At the r2SCAN+rVV10 level, TlBiO2 (P4/nmm) shows an enthalpy of formation of -1.01 eV/atom. At the r2SCAN+U level, FeTiO3 (Cc) shows a density ρ of 4.70 g/cm³ and a formation energy with respect to competing phases of 65 meV/atom. As measured, FeTiO3 (ilmenite, R-3) has a density of 4.72 g/cm³ (from specific gravity). According to an optimally tuned hybrid (PBE-based), Mg4CsP3 (P4/mmm, No. 123) has a tuned short-range Fock exchange fraction α of 27.2 % and a ⟨r²⟩ − ⟨r⟩² of the Wannier function used for tuning of 3.18 Å². According to r²SCAN, CoVGe (Pnma, No. 62) (spin polarization neglected) has a bulk modulus K of 209 GPa. According to r²SCAN, Os3Mn3Si2P (P-62m, No. 189) has a highest magnetic moment on any atom of 3.70 μ_B, a spontaneous magnetization of 1.20 T, an unsigned degree of spin polarisation at E_F of 68 % and an energy by which FM order is favored over the best competing order of 43 meV per magnetic atom. According to GGA-PBEsol, YbLi4As2 (R-3m, No. 166) has a density ρ of 4.89 g/cm³ and an electronic density of states at the Fermi level N(E_F) of 0.56 per eV per atom. At the GGA-PBE level, Ni2SmGe2 (I4/mmm, No. 139) shows a shear elastic modulus of 49.6 GPa and an E of 130 GPa. According to r2SCAN+D4, mercury(II) iodide (HgI2) (C2/m, No. 12) has a density ρ of 6.07 g/cm³ and a formation energy with respect to competing phases of 7 meV/atom. In experiments on HgI2 (P42/nmc), the density is 6270 kg/m³. At the r2SCAN+rVV10 level, W2Mo3Te6Cl6 (Cm) shows a net spin moment of 0.00 μB/atom. At the r²SCAN level, RbBrCl2 (Pa-3, No. 205) shows a cell volume per atom of 34.0 Å3/atom. According to r²SCAN, YAgCs2I6 (Fm-3m, No. 225) has an enthalpy of formation of -1.45 eV/atom. According to HSE, ordered Ba1.5Sr0.5SnO4 (Amm2, No. 38) has a computed E_g^dir of 4.41 eV. At the the learned potential PET-MAD, at its own relaxed structure and not DFT's level, K3CO4 (P1, No. 1) shows a MLFF-relaxed volume of 17.12 Å3/atom, a formation energy of the structure optimised solely with a machine-learnt potential of -1.710 eV/atom and a distance to the convex hull for the structure optimised solely with a machine-learnt potential of 31 meV/atom. According to GGA-PBE, magnesium silicide (Mg2Si) (I4/mcm, No. 140) has an enthalpy of formation of -0.02 eV/atom. Experimentally, Mg2Si (Fm-3m) has a formation enthalpy of -67 kJ/mol. According to r²SCAN, AuK2Sb (Cmcm, No. 63) has an enthalpy of formation of -0.62 eV/atom. At the GGA-PBE level, lautite (CuAsS) (Pnma, No. 62) shows a net spin moment of 0.00 μB/atom. According to r²SCAN, K3Ho(PO4)2 (P21/m) (remark: 4f levels left out) has a computed E_g^dir of 6.09 eV. According to GGA-PBE, AlSbO3 (P-31m, No. 162) has a net spin moment of 0.00 μB/atom. According to r²SCAN, PdZr5Sb3 (P63/mcm, No. 193) has a density-of-states ratio g(E_F)/⟨g(E)⟩ (average taken on the fuller side) of 0.87 and a mean DOS on the fuller side of the Fermi level of 0.69 per eV per atom. At the r²SCAN level, RbAuO2 (Cmcm) shows a density ρ of 6.03 g/cm³ and an energy of cohesion of 3.35 eV/atom. As measured, it has a density of 6.2 g/cm³ (KCuO2 type, X-ray diffraction). According to GGA-PBE, LiSc2Pd (P4/mmm) has a net spin moment of 0.00 μB/atom. At the r²SCAN level, Zn2V4O (P4/mmm, No. 123) shows a density ρ of 6.29 g/cm³, a formation energy with respect to competing phases of 97 meV/atom, an energy of cohesion of 4.11 eV/atom and an electronic density of states at the Fermi level N(E_F) of 0.37 per eV per atom. At the GGA-PBE level, TaLuC2 (R-3m, No. 166) shows an enthalpy of formation of -0.60 eV/atom. According to r²SCAN, oxyvanite (trivanadium pentoxide) has a cell volume per atom of 10.1 Å3/atom. Experimentally, V3O5 (C2/c) has a volume of 10.17 Å³/atom (diffraction).